Computed values

Q: What does r²SCAN+rVV10 give for the (11-20) surface of BaNiSn2 (R-3m) (4.3 Å film)?
A: The density of states within about 0.2 eV of the Fermi level is 0.840 states/eV per atom.

Task: estimate the r2SCAN result for the (100) surface plane of tetragonal Rh3Al (I4/mmm, no. 139) (film thickness 3.8 Å).
Answer: density of states within about 0.2 eV of the Fermi level 1.507 states/eV per atom

Task: estimate the HSE06 result for the neutral In vacancy (site 2 of 2) in monoclinic Sc3In3Ga2N8 (P2/m, no. 10) (32-atom simulation cell).
Answer: calculated widest gap near the Fermi level 0.951 eV, calculated gap between filled and empty levels 0.000 eV and largest spin moment on one atom 0.367 μB

Task: estimate the r2SCAN result for the (001) surface plane of monoclinic InTeS (P21/c, no. 14) (film thickness 13.2 Å).
Answer: electron affinity 4.95 eV

Task: estimate the WC result for Te-site Br (site 2 of 6) in trigonal Be3CdZn2Te6 (P3m1, no. 156) (1 in every 24 substituted) (remark: doubtful).
Answer: calculated widest gap near the Fermi level 0.442 eV

Task: estimate the BEEF-vdW result for the (001) surface plane of monoclinic TiPt2Zn2 (C2/m, no. 12) (film thickness 13.3 Å).
Answer: density of states within about 0.2 eV of the Fermi level 0.420 states/eV per atom

Q: What does HSE06 give for the (110) surface plane of monoclinic Ni2P2O7 (C2/m, no. 12) (film thickness 9.9 Å) (remark: not the ground state)?
A: The mean distance to the nearest neighbour is 1.614 Å, the distance between the film's outermost nuclei is 9.011 Å and the shortest distance between two atoms is 1.512 Å.

Task: estimate the GW (G₀W₀@r²SCAN) result for rhombohedral Cd5ZnS6 (R3, no. 146).
Answer: calculated widest gap near the Fermi level 2.374 eV and calculated gap between filled and empty levels 2.374 eV

Q: What does HISS give for the (100) surface plane of orthorhombic GaAl4PSb4 (Imm2, no. 44) (film thickness 4.3 Å) (remark: doubtful: it includes the strain energy of another functional's geometry)?
A: The surface energy is 0.55 J/m².

Q: What does PBEsol give for MgPd6Ga8 (R-3)?
A: The lowest optical phonon at the zone centre (negative if imaginary) is 69.68 cm⁻¹.

Q: What does r2SCAN give for monoclinic CdZnTe2 (Cm, no. 8)?
A: The mean electron mass is 0.11 electron masses.

Task: estimate the AM05 result for the (10-10) surface plane of trigonal Y3Pd2Zn (P-3m1, no. 164) (film thickness 4.3 Å).
Answer: calculated band gap 0.00 eV

Q: What does SevenNet-0 (machine-learned potential) give for orthorhombic SrPtCuAl5 (Imm2, no. 44)?
A: The shear modulus (Hill average) is 23.14 GPa, the Young's modulus (Hill average) is 63.45 GPa, the Poisson's ratio (Hill average) is 0.371, the longitudinal speed of sound in a polycrystal is 4.567 km/s, the transverse speed of sound in a polycrystal is 2.068 km/s and the elastic Debye temperature is 262.7 K.

Task: estimate the MACE-MPA-0 (machine-learned potential) result for rhombohedral VInGa3 (R-3m, no. 166).
Answer: volume 20.6 Å³ per atom

Q: What does HSE06 give for the neutral Mo vacancy (site 2 of 2) in tetragonal W5Mo3 (P4/mmm, no. 123) (32-atom simulation cell)?
A: The density of states within about 0.4 eV of the Fermi level is 0.432 states/eV per atom.

Task: estimate the vdW-DF2 result for MgYIr4 (F-43m).
Answer: bulk modulus 161 GPa

Task: estimate the LDA result for the (001) surface plane of tetragonal Zr2Ge (P4/nmm, no. 129) (film thickness 7.7 Å) (remark: doubtful: it includes the strain energy of another functional's geometry).
Answer: surface energy 1.88 J/m²

Q: What does PBEsol give for Heusler MnFe2Si?
A: The bulk modulus is 265 GPa.

Q: What does WC give for the (100) surface of CaPtSiGe2 (I4mm) (17.4 Å film)?
A: The density of states within about 0.2 eV of the Fermi level is 0.320 states/eV per atom.

Task: estimate the PBEsol result for Ge-site In in orthorhombic TaNbGe (Pnma, no. 62) (1 in every 8 substituted).
Answer: density of states within about 0.4 eV of the Fermi level 0.390 states/eV per atom

Q: What does MS0 give for a free-standing 2D crystal of trigonal PoBiBr (P3m1, no. 156) (1 monolayer)?
A: The mean electron mass is 0.13 electron masses.

Measurements on InTaO4 (P2/c) find a volume of 11.98 Å³/atom (diffraction).
Task: estimate the SevenNet-l3i5 (machine-learned potential) result for monoclinic InTaO4 (C2/m, no. 12).
Answer: volume 14.7 Å³ per atom

Task: estimate the PBEsol+DMFT result for the (10-10) surface plane of hexagonal MnAl5 (P-62m, no. 189) (film thickness 4.0 Å).
Answer: largest lasting moment of a d shell in the paramagnet 3.857 μB and largest instantaneous moment of a d shell 4.029 μB

Task: estimate the PBEsol result for the neutral S vacancy (2-fold site) in monoclinic In2Ga3P3S3 (Pm, no. 6) (33-atom supercell, referenced to the pure elements).
Answer: defect formation energy 1.10 eV

Task: estimate the HSE06 result for a neutral Pt vacancy (site 3 of 3) in La2Pt4ZnGa3 (P-4m2) (30-atom cell).
Answer: density of states within about 0.4 eV of the Fermi level 0.522 states/eV per atom

In experiments on Mn2CoGe (F-43m), the saturation moment per atom is 0.7475 μB (polycrystal, 5 K, SQUID).
Q: What does vdW-DF-cx give for Hg2CuTi-type Mn2CoGe?
A: The net moment is 0.75 μB per atom.

Task: estimate the PBEsol result for Al-site In (4-fold site) in rhombohedral Al4Hf2NbC6 (R-3m, no. 166) (1 in every 16 substituted).
Answer: density of states within about 0.4 eV of the Fermi level 0.187 states/eV per atom

Q: What does HSE06+D3 give for a free-standing 2D crystal of rhombohedral La2GeI2 (R-3m, no. 166) (1 monolayer)?
A: The mean distance to the nearest neighbour is 3.167 Å, the height between the outermost atoms is 7.450 Å and the lattice constant a is 4.476 Å.

Task: estimate the r2SCAN result for triclinic Nb10Ga3Sn3 (P1, no. 1).
Answer: lattice constant a 5.127 Å, lattice constant b 7.898 Å and lattice constant c 7.935 Å

Task: estimate the r²SCAN+SOC result for Mg3Al2Cd16Te21 (Cm) (far pair) (remark: doubtful: it includes the strain energy of another functional's geometry).
Answer: interaction energy of the pair (negative for attraction) 0.180 eV

Task: estimate the PET-OMAD-S (machine-learned potential) result for AgPdZnSi2 (C2).
Answer: bulk modulus 109 GPa

Task: estimate the MACE-MPA-0 (machine-learned potential) result for tetragonal Ca2Ta2NiPd11 (I4/mmm, no. 139).
Answer: transverse speed of sound in a polycrystal 2.392 km/s and elastic Debye temperature 313.8 K